r²SCAN predicts that MoSi2-type Ti2Pd (I4/mmm) (+1.5% biaxial strain in the (001) plane) has a phonon-limited resistivity at 300 K of 16 μΩ cm.
r²SCAN predicts that hexagonal WC (P-6m2) (-1.2% uniaxial strain along [0001]) has a phonon-limited resistivity at 300 K of 12 μΩ cm. In experiments on unstrained WC (P-6m2), the resistivity is 19 μΩ cm.
GGA-PBEsol gives LuAuGe (P63mc, #186) (remark: doubtful) a phonon-limited resistivity at 300 K of 70 μΩ cm. In the lab, LuAuGe (P63mc) shows a resistivity of 90 μΩ cm (polycrystal, 300 K).
GGA-PBEsol gives beta-tin (I41/amd, #141) (at 6 GPa) a phonon-limited resistivity at 300 K of 7 μΩ cm. As measured, Sn (β (white tin), tetragonal, I41/amd) at ambient pressure has a resistivity of 11.5 μΩ cm (293 K).
r²SCAN predicts that hexagonal molybdenum phosphide (-1.5% uniaxial strain along [11-20]) has a phonon-limited resistivity at 300 K of 11 μΩ cm.
GGA-PBEsol gives BaRu2P2 (I4/mmm, #139) a phonon-limited resistivity at 300 K of 20 μΩ cm.
GGA-PBEsol gives Ti2Mo (P-3m1, #164) (on the lattice of W2Mo) a phonon-limited resistivity at 300 K of 41 μΩ cm.
GGA-PBEsol predicts that ZrTi2HfN4 (P4mm, #99) (on the lattice of ZrTi2NbN4) has a phonon-limited resistivity at 300 K of 20 μΩ cm.
GGA-PBEsol gives shandite-type Ni3Sn2S2 (R-3m, #166) (at 7.5 GPa) a phonon-limited resistivity at 300 K of 30 μΩ cm. As measured, Ni3Sn2S2 (R-3m) at ambient pressure has a resistivity of 40 μΩ cm (polycrystal, 98% dense, 300 K, Linseis LSR3-800).
r²SCAN gives δ-AuSn (P63/mmc) a phonon-limited resistivity at 300 K of 12 μΩ cm. Experiment gives it a resistivity of 8 μΩ cm (298 K).
GGA-PBEsol gives Ti3Pt (Pm-3n) a phonon-limited resistivity at 300 K of 67 μΩ cm.
GGA-PBEsol gives CrB-type niobium monoboride a phonon-limited resistivity at 300 K of 9 μΩ cm. Measurements on it find a resistivity of 64.5 μΩ cm (rhombic).
GGA-PBEsol gives Ti4Al2CN (P-3m1, #164) a phonon-limited resistivity at 300 K of 30 μΩ cm. When Ti2AlC0.5N0.5 (alloy, P63/mmc) is measured, the resistivity is 36 μΩ cm (300 K).
r²SCAN gives Ti2AlN (P63/mmc, #194) a phonon-limited resistivity at 300 K of 18 μΩ cm. Experiment gives it a resistivity of 34.3 μΩ cm (211 MAX phase, 300 K, sample b, residual resistivity ratio 2.8).
GGA-PBEsol gives omega-phase titanium (+1% uniaxial strain along [1-100], other dimensions held) a phonon-limited resistivity at 300 K of 54 μΩ cm. When unstrained Ti (α hcp, P63/mmc) is measured, the resistivity is 42 μΩ cm.
GGA-PBEsol predicts that trigonal BaSi2 (P-3m1) has a phonon-limited resistivity at 300 K of 27 μΩ cm.